| formula | space group | method | result | experimental value |
|---|---|---|---|---|
| cubic NiO | - | harmonic phonons (r2SCAN, with PBE+U's Born charges) | lowest optical phonon at Γ (negative if imaginary) by r2SCAN 369 cm⁻¹; highest phonon at Γ without the LO shift by r2SCAN 393 cm⁻¹; lowest phonon among the waves that double the cell (negative if imaginary) by r2SCAN 179 cm⁻¹; most imaginary phonon (negative, or 0 if there is none) by r2SCAN 0 cm⁻¹; top of the phonon spectrum by r2SCAN 590 cm⁻¹; mean phonon frequency by r2SCAN 316 cm⁻¹ | highest zone-centre phonon 399 cm⁻¹ (at room temperature, by infrared reflectivity, on a single crystal) |
| hexagonal LiBeSb | P6_3mc | r2SCAN meta-GGA | hole mass in the heaviest direction 0.58 mₑ; holes' distance to the next band at their edge 0.12 eV; electrons' least distance to the next band, among the states near their edge 0.62 eV; holes' least distance to the next band, among the states near their edge 0.05 eV | - |
| 3R-Nb2CS2 | - | vdW-DF3-opt2 | formation energy -0.97 eV per atom | - |
| tetragonal BaSrH2I2 | P4mm | r2SCAN meta-GGA | shear modulus 14 GPa; Young's modulus 35 GPa | - |
| Pb4Bi2O7 | Fmm2 | HSE06 hybrid DFT | theoretical band gap 2.40 eV | - |
| cubic double perovskite Ba2ZnWO6 | - | r2SCAN meta-GGA | highest vibration at Γ, without the longitudinal shift 813 cm⁻¹; strongest Raman line between 120 and 400 cm⁻¹ 120 cm⁻¹; scattering efficiency of the strongest Raman line between 120 and 400 cm⁻¹ 108.9 10⁻⁹ per cm and steradian; scattering efficiency of all the Raman lines between 120 and 400 cm⁻¹, longitudinal ones aside 108.9 10⁻⁹ per cm and steradian; share of the strongest Raman line between 120 and 400 cm⁻¹ in the spectrum's area 23 % | highest zone-centre phonon 822 cm⁻¹ (powder, Raman) |
| KMo3Te9 | Cm | r2SCAN+rVV10 | highest plasma frequency 3.45 eV; ratio of the highest to the middle plasma frequency 4.4 | - |
| cubic Cs2LiScCl6 | Fm-3m | r2SCAN+rVV10 | highest vibration at Γ, without the longitudinal shift 305 cm⁻¹; strongest Raman line between 120 and 400 cm⁻¹ 160 cm⁻¹; scattering efficiency of the strongest Raman line between 120 and 400 cm⁻¹ 127.9 10⁻⁹ per cm and steradian; scattering efficiency of all the Raman lines between 120 and 400 cm⁻¹, longitudinal ones aside 217.3 10⁻⁹ per cm and steradian; share of the strongest Raman line between 120 and 400 cm⁻¹ in the spectrum's area 58 % | - |
| trigonal NaCeNi2P2 | P-3m1 | r2SCAN meta-GGA | density 5.38 g/cm³; energy above competing phases 68 meV/atom; cohesive energy 4.39 eV/atom; states at Fermi level 0.37 per eV per atom | - |
| rhombohedral TiMoRu2As2 | R3m | r2SCAN meta-GGA | static dielectric constant 41.5 | - |
| beta-NbON | - | DD-r2SCANH with spin-orbit coupling | theoretical band gap 2.63 eV | NbON (P21/c): optical gap 2.1 eV (at an unstated temperature, on a film) |
| orthorhombic MoMnB2 | Amm2 | r2SCAN meta-GGA | shear modulus 191.3 GPa; Young's modulus 459 GPa | - |
| K2LaBrF4 | P4/mmm | DFT (PBEsol) | density 3.85 g/cm³ | - |
| KNa(IO3)2 | Pc | r2SCAN meta-GGA | theoretical least direct gap 3.34 eV | - |
| BaI2 | P-62m | r2SCAN+rVV10 | net magnetic moment 0.00 μB per atom | - |
| orthorhombic Na2PdP2O7 | Imm2 | r2SCAN+rVV10 | net magnetic moment 0.00 μB per atom | - |